Calculations on CdMgO5Zn3 (P1, No. 1) (uniaxial [010] strain of +2.4%) with DFT-HSE06 yield a calculated Eg^dir of 2.419 eV, an energy difference ΔE with respect to the unstrained lattice of 2.538 meV per atom and a uniaxial stress σ (positive in tension) of 2.785 GPa.
With DFT-r2SCAN, we obtain for AuCuOS (R3m, No. 160) (remark: without LO-TO splitting) a highest-frequency Γ mode without LO–TO splitting of 618 1/cm.
With DFT (LDA), we obtain for Ag2CaS4Si (Pmn2_1, No. 31) (+3% equibiaxial strain in (001)) an energy difference ΔE with respect to the unstrained lattice of 9.614 meV per atom and an average in-plane stress (tensile positive) of 2.504 GPa.
Calculations on BaMg2LaMn (P4/mmm) with DFT-PBEsol yield a calculated density of 4.423 g/cc, a unit cell dimension a of 5.371 Å and a ⟨dNN⟩ (Mn site, 6-fold coordination) of 2.614 Å.
With DFT-r2SCAN, we obtain for CrMn2O6Zn (R3, No. 146) ((0001) in-plane biaxial strain of +1.5%, no out-of-plane cell relaxation) a net spin moment of 0.4 μB per atom.
Calculations on Sc4NbGa3 (I4/mmm) with DFT-r2SCAN yield a density of states within about 0.2 eV of the Fermi energy of 0.913 states/eV per atom.
Calculations on GaIr2Zn (Fm-3m, No. 225) with DFT-HSE06 yield a calculated band gap Eg of 0.0 eV.
Calculations on C2N2Te3 (Pnma, No. 62) with r2SCAN+rVV10 (remark: doubtful) yield a direction-averaged hole mass mh (harmonic mean) of 0.817 m₀.
With GLLB-SC, we obtain for zinc telluride (P6_3mc, No. 186) (+2% equibiaxial strain in (0001)) a calculated Eg^dir of 1.730 eV. When unstrained ZnTe (sphalerite, F-43m) is measured, the band gap is 2.2 eV.
With DFT-r2SCAN, we obtain for palmierite-type strontium orthovanadate (+2% equibiaxial strain in (10-10)) a volume of 14 Å³ per atom. As measured, unstrained Sr3V2O8 (R-3m) has a volume of 14.10 Å³/atom (diffraction).
With DFT-PBEsol, we obtain for Y4SnPTe2 (Imma) a heat of formation of -1.3 eV/atom.
With DFT-HSE06, we obtain for CdOZr3 (Cmcm, No. 63) a volume of 18 Å³ per atom.
With r2SCAN+rVV10, we obtain for B4InN2P3 (R3m, No. 160) a volume of 11 Å³ per atom.
Calculations on kesterite Ag2S4SiZn (-3% equibiaxial strain in (001)) with DFT-r2SCAN yield a volume of 20 Å³ per atom.
Calculations on Cd3MnTe4 (R3m) (spins alternating (10-10) planes) with Hartree-Fock yield a net spin moment of 0.0 μB per atom.
Calculations on tantalum pentoxide (C2/m, No. 12) (uniaxial [001] strain of +0.8%) with DFT-PBEsol yield a me* of 0.72 m₀.
With DFT-r2SCAN, we obtain for Cu2Rb2STe (Amm2, No. 38) (remark: doubtful) a direction-averaged hole mass mh (harmonic mean) of 0.605 m₀.
Calculations on FeO6Sc2V (R3, No. 146) with r2SCAN+rVV10 yield a volume of 11 Å³ per atom.
Calculations on HfPbSe3 (Amm2, No. 38) with WC (remark: doubtful: it includes the strain energy of another functional's geometry) yield a heat of formation of -0.8 eV/atom.
Calculations on Ga2O2SnTi5 (Amm2, No. 38) with DFT-r2SCAN yield a calculated density of 5.919 g/cc, a mean nearest-neighbour (NN) spacing of 2.259 Å, a unit cell dimension a of 9.357 Å, a cell parameter along the b axis of 2.948 Å, a c lattice constant of 10.77 Å and a ⟨dNN⟩ (Sn site, 2-fold coordination) of 2.888 Å.
With PET-OMAD-S (machine-learned potential), we obtain for SeSiTi (P4/nmm, No. 129) a volume of 16 Å³ per atom.
Calculations on Al9Cu4Ni2 (P-3m1, No. 164) (under 20 GPa pressure) with DFT-HSE06 yield a calculated band gap Eg of 0.0 eV.
Calculations on MgCd4S3Se2 (C2/m) with DFT-HSE06 yield a calculated Eg^dir of 0.976 eV.
With optB88-vdW, we obtain for polonium (R-3m, No. 166) (remark: doubtful) a volume of 37 Å³ per atom. Experimentally, it has a volume of 36.61 Å³/atom (diffraction).